Computed values

We ran optB88-vdW on Ge4SiC5 in R3m (at 8 GPa) and found that its density of states within about 0.2 eV of the Fermi level is 0.188 states/eV per atom. We ran HSE06 on B8 BaO and found that its mean electron effective mass is 0.55 m_e. Experiment gives BaO (phase not stated) an electron mass of 0.59 m_e (600 K, Hall mobility). When Ti$_{4}$CoNiAl$_{5}$ in Pm (-1% biaxial strain parallel to (010)) is calculated with r2SCAN, the longest distance from Ni to its first shell of neighbours is 2.554 Å and the strain normal to the (010) plane is 0.787 %. When hexagonal close-packed Rb is calculated with r2SCAN+rVV10, the density of states within about 0.2 eV of the Fermi level is 0.831 states/eV per atom, the mean Fermi velocity is 7.519 10⁵ m/s and the energy relative to the bcc structure is 6.00 meV/atom. We ran MACE-MPA-0+D3(BJ) (machine-learned potential) on Sn$_{4}$TeS$_{7}$ in P3m1 (-1.5% biaxial strain parallel to (0001)) and found that its energy relative to the unstrained cell is 5.296 meV/atom and its mean in-plane stress, positive in tension is -2.484 GPa. We ran r2SCAN on Rh$_{8}$Al$_{5}$Ga$_{3}$ in P1 (P1 ordering, 50% unlike pairs) and found that its energy relative to the P1 order with 58% unlike pairs is -0.739 meV/atom. We ran WC on NbAg$_{7}$ in Fm-3m and found that its formation energy is 0.31 eV/atom. When Tl$_{2}$SnCl$_{6}$ in Fm-3m is calculated with HSE06, the calculated band gap is 3.61 eV. When CsH in Pm-3m (+1% biaxial strain parallel to (111)) is calculated with vdW-DF-C09, the volume is 26.3 Å³/atom. When unstrained CsH (Fm-3m) is measured, the volume is 32.40 Å³/atom (diffraction). When Ni$_{5}$GaP in P4/mmm (+1.6% (100) biaxial strain, out-of-plane dimension fixed) is calculated with HSE06, the calculated band gap is 0.00 eV. We ran PBEsol on Ba$_{5}$Zn$_{6}$ in P-6m2 (remark: without LO-TO splitting) and found that its highest zone-center phonon frequency is 182 cm-1. When Ni$_{3}$Cu$_{3}$Ga$_{2}$ in Pmmm is calculated with r2SCAN, the volume is 11.5 Å³/atom. When SnGe$_{3}$Se$_{3}$Te in Pm (-1.2% biaxial strain parallel to (001)) is calculated with LDA, the hole mass (harmonic mean over directions) is 0.328 m_e. We ran PBEsol+DMFT on CoCuAl$_{5}$ in R3m and found that its calculated band gap is 0.00 eV. We ran vdW-DF3-opt2 on Cs$_{2}$NaP in P6$_{3}$/mmc and found that its lowest optical phonon at the zone centre (negative if imaginary) is 33.46 cm⁻¹. When NbW$_{2}$S$_{3}$Se$_{3}$ in P3m1 is calculated with rev-vdW-DF2, the formation energy is -0.84 eV/atom. We ran rVV10 on C$_{2}$H$_{6}$N$_{10}$S$_{2}$ in P-1 (under 6 GPa) (remark: without LO-TO splitting) and found that its highest zone-center phonon frequency is 3063 cm-1. When GeBi$_{2}$Se$_{2}$Te$_{2}$ in R-3m is calculated with HSE06, the density of states within about 0.2 eV of the Fermi level is 0.371 states/eV per atom. When Bi$_{6}$Se$_{5}$ in C2/m is calculated with HSE06, the volume is 29.4 Å³/atom. When NbCoNi in Cmcm is calculated with r2SCAN, the density of states within about 0.2 eV of the Fermi level is 0.745 states/eV per atom, the shear modulus (Hill average) is 85.02 GPa, the Young's modulus (Hill average) is 227.5 GPa, the Poisson's ratio (Hill average) is 0.338, the longitudinal speed of sound in a polycrystal is 6.175 km/s and the transverse speed of sound in a polycrystal is 3.056 km/s. We ran MACE-MPA-0+D3(BJ) (machine-learned potential) on gamma-glycine (C$_{2}$H$_{5}$NO$_{2}$) (under 4 GPa) and found that its volume is 7.3 Å³/atom. Measurements on C2H5NO2 (P31) at ambient pressure find a volume of 7.71 Å³/atom (100 K, diffraction). We ran HSE06 on RaAs$_{2}$O$_{6}$ in P-31m and found that its mean electron effective mass is 0.40 m_e. When Tb$_{3}$Sc$_{2}$Mn$_{9}$Si$_{7}$ in Pm is calculated with PBE, the formation energy is -0.44 eV/atom. When YGaB$_{2}$O$_{6}$ in R-3 is calculated with r2SCAN, the volume is 10.2 Å³/atom.